* Ge3C5 [P-43m]: PW91 hole effective mass (harmonic mean over directions) 0.537 m0
* TaNbRu5Rh [Pmm2]: PET-OMat-S (machine-learned potential) atomic volume 14.8 Å³ per atom
* MgSc2C2 [P-6m2], (0001) plane strained biaxially by -1%: DFT (PBE) min. optical phonon freq. at Γ (imag. as negative) 103.3 cm⁻¹
* ordered ScGa0.5Al0.5O3 [R3]: HSE03 calculated smallest direct gap 5.887 eV
* TiS2 [P63/mmc]: DFT (LDA) min. optical phonon freq. at Γ (imag. as negative) 20.67 cm⁻¹
* rock-salt GeSe: DFT (LDA) atomic volume 20.9 Å³ per atom [expt.: GeSe (Pnma): volume = 22.91 Å³/atom (diffraction)]
* In5GaAsBi5 [Pmm2]: PBE+D3(BJ) atomic volume 27.9 Å³ per atom
* cubic BaTiO3, (111) plane strained biaxially by +1.2%: DFT (PBE) length of lattice vector a 4.054 angstrom, volumetric mass density 5.814 g/cm³, average nearest-neighbor distance ⟨d_NN⟩ 2.191 angstrom, min. Ba–1NN distance 2.849 angstrom, longest Ba bond length in the first coordination shell 2.883 angstrom, perpendicular strain ε_⊥ along the (111) normal -0.599 % [expt.: unstrained BaTiO3 (cubic perovskite, Pm-3m): a = 4.012 Å (cubic phase, stable above 393 K); unstrained BaTiO3 (cubic, Pm-3m): density = 6.02 g/cm³]
* SiO2 [P6222], +2% biaxial strain in the (11-20) plane, other dimensions held: DFT (PBE) strain energy 10.09 meV atom⁻¹, mean in-plane stress (negative in compression) 5.762 GPa
* Fe7Co [P2/m]: DFT (PBEsol) min. Co–1NN distance 2.417 angstrom, longest Co bond length in the first coordination shell 2.420 angstrom
* ordered ZrSn0.5Ge0.5O4 [Cmm2]: MACE-MPA-0 (machine-learned potential) K_0 182 GPa
* ordered W0.75Mo0.25S2 [P-6m2], (0001) plane strained biaxially by -1.5%: MS2 calculated band gap 0.95 eV [expt.: W0.75Mo0.25S2 (alloy, P63/mmc): optical gap = 1.9 eV (1 layer, reflectance contrast at room temperature)]
* ordered Si1.5Ge0.5C [I-4m2]: PET-OMAD-S (machine-learned potential) (remark: without LO-TO splitting) top zone-centre optical mode 734 cm⁻¹
* VO2(R), biaxially strained by +2.4% in the (001) plane, cell otherwise fixed: WC N(E) within ~0.2 eV of E_F 0.559 states/eV per atom, spin polarization around the Fermi energy 98.12 %, largest on-site spin moment 1.056 μ_B
* Ca2TiSnO6 [P4/mmm]: rigid-ion Morse (force field) Voigt–Reuss–Hill shear modulus 99.33 GPa, VRH-averaged elastic modulus E 248.6 GPa, C11 301.7 GPa, C12 96.33 GPa, C13 98.91 GPa, C33 308.7 GPa
* cubic perovskite BaMoO3, (110) plane strained biaxially by +2%: vdW-DF-C09 calculated band gap 0.00 eV